Task: estimate the r2SCAN with HSE06 band edges result for Tm on Ni's site in Ta2Ni3S8 in Pbam (site 4g at 0.15 0.27 0, in the growth that favours it most) (remark: further charges may be stable).
Answer: defect formation energy of the +1 charge state for EF at the valence band edge 1.48 eV, defect formation energy of the 0 charge state for EF at the valence band edge 2.55 eV and defect formation energy of the -1 charge state for EF at the valence band edge 3.90 eV

Q: What does r2SCAN with HSE06 band edges give for Sc on Ag's site in delafossite AgScO2 in R-3m?
A: The (2+/1+) defect level above the top of the valence band is 2.00 eV, the (2+/1+) defect level below the bottom of the conduction band is 1.52 eV, the (1+/0) defect level above the top of the valence band is 2.49 eV, the (1+/0) defect level below the bottom of the conduction band is 1.02 eV, the (0/1-) defect level above the top of the valence band is 3.38 eV and the (0/1-) defect level below the bottom of the conduction band is 0.13 eV.

Q: What does HSE06 give for MgV2I6 in C2/m, #12?
A: The calculated monolayer energy gap is 3.92 eV.

Task: estimate the r2SCAN result for CaF2 in Fm-3m.
Answer: energy above the convex hull 0.0 meV/atom, E_coh 5.53 eV/atom and calculated density 3.22 g cm⁻³
Experiment gives CaF2 (Fm-3m) a cohesive energy of 1548 kJ/mol and a density of 3.18 g/cm³ (natural).

Q: What does HSE06 give for the (10-10) surface of La2Si3O9 in P63/m (ending in 2 O over 2 O and 2 La, from the bulk band edges)?
A: The conduction band minimum below the vacuum level is 1.54 eV.

Q: What does HSE06 give for a F substitutional on S (F(S)) in ordered AgTe0.5S1.5 in Cc, #9 (site 4a at 0.26 0.46 0.68)?
A: The (1+/1-) defect level above the top of the valence band is 1.39 eV and the (1+/1-) defect level below the bottom of the conduction band is 0.88 eV.

Q: What does r2SCAN with HSE06 band edges give for an Al-site vacancy (V(Al)) in BaAl(BO3)F2 in P-62c, #190 (in the growth that favours it most)?
A: The defect formation energy of the +3 charge state for EF at the valence band edge is 4.34 eV, the defect formation energy of the +2 charge state for EF at the valence band edge is 4.16 eV, the defect formation energy of the +1 charge state for EF at the valence band edge is 5.10 eV, the defect formation energy of the 0 charge state for EF at the valence band edge is 6.13 eV, the defect formation energy of the -1 charge state for EF at the valence band edge is 8.28 eV and the defect formation energy of the -2 charge state for EF at the valence band edge is 10.91 eV.

Task: estimate the HSE06 result for a B antisite on the N site adjacent to a Mg substitutional on B (B(N)–Mg(B)) in hexagonal BN (remark: B_N–Mg_B(+3) may not be converged).
Answer: net spin magnetic moment ms at defect charge +3 0 Bohr magnetons

Q: What does r2SCAN give for a S substitutional on C adjacent to the C self-interstitial (S(C)–C(i)) in 4H-SiC (remark: S_C–C_i(0) has rearranged away from the named sites)?
A: The binding energy for S(C)^{•} + C(i)′ → (S(C)–C(i))^{×} (positive if bound) is 2.39 eV.

Q: What does HSE06 give for a (102)-oriented surface of BaCuSeF in P4/nmm, #129 (CuF-terminated, with Ba beneath, from the bulk band edges)?
A: The ionisation energy is 3.96 eV.
Experiment gives BaCuSeF (P4/nmm) an ionisation energy of 5.17 eV (film, XPS/UPS).

Task: estimate the r2SCAN with HSE06 band edges result for an Y antisite on the Sb site (Y(Sb)) in double perovskite Ba2YSbO6 in Fm-3m, #225 (in the growth that favours it most).
Answer: defect formation energy of the +1 charge state for EF at the valence band edge 3.22 eV, defect formation energy of the 0 charge state for EF at the valence band edge 3.19 eV, defect formation energy of the -1 charge state for EF at the valence band edge 4.15 eV and defect formation energy of the -2 charge state for EF at the valence band edge 5.32 eV

Q: What does r2SCAN give for a neutral V vacancy in brannerite-type CuV2O6 in C2/m (V-rich)?
A: The energy of formation is 11.54 eV.

Q: What does r2SCAN give for the (0001) surface of YAl2Ge2 in P-3m1 (ending in Al over Ge)?
A: The mean tensile surface stress (τ11 + τ22)/2 is 2.1 N/m.

Task: estimate the r2SCAN result for a (010)-oriented surface of MgCrO4 in C2/m, #12 (terminated by 2 O (out of 6 O), with Mg, Cr, 4 O (out of 6 O) and Mg2Cr2O4 beneath).
Answer: specific surface energy 0.50 J/m²

Q: What does r2SCAN+rVV10 give for a (11-1)-oriented surface of Rb3BAs2 in C2/c, #15 (Rb-terminated, with As beneath, from the bulk band edges)?
A: The conduction band minimum below the vacuum level is 1.22 eV.

Q: What does PBE0 give for a C substitutional on O adjacent to the F interstitial (C(O)–F(i)) in cubic In2O3 (remark: C_O–F_i(+3) can rearrange into a lower defect; C_O–F_i(+3) may not be converged; the host may rearrange around C_O(+4); F_i can rearrange into a lower defect)?
A: The binding energy for C(O)^{••••} + F(i)′ → (C(O)–F(i))^{•••} (positive if bound) is 1.27 eV.